Calculated properties

LaYLuAlO6 (#146), 1/1 superlattice / DFT (r2SCAN) / density: 6.542 g/cm³ / mean distance to the nearest neighbour: 2.055 Å / lattice constant a: 5.584 Å / lattice constant c: 14.82 Å / mean distance from Y to its 6 nearest neighbours: 2.292 Å / mean distance from Lu to its 6 nearest neighbours: 2.223 Å
Mn6AgZnCN (#123), 2/2 superlattice / PET-OMat-S (machine-learned potential) / bulk modulus: 91 GPa
tin antimonide (SnSb) (#191), 1/1 superlattice / SevenNet-0 (machine-learned potential) / volume: 28.9 Å³ per atom [measured: SnSb (Fm-3m): volume 28.79 Å³/atom (diffraction)]
ScAg2Mg (Fm-3m) / PET-OMAD-S (machine-learned potential) / volume: 18.4 Å³ per atom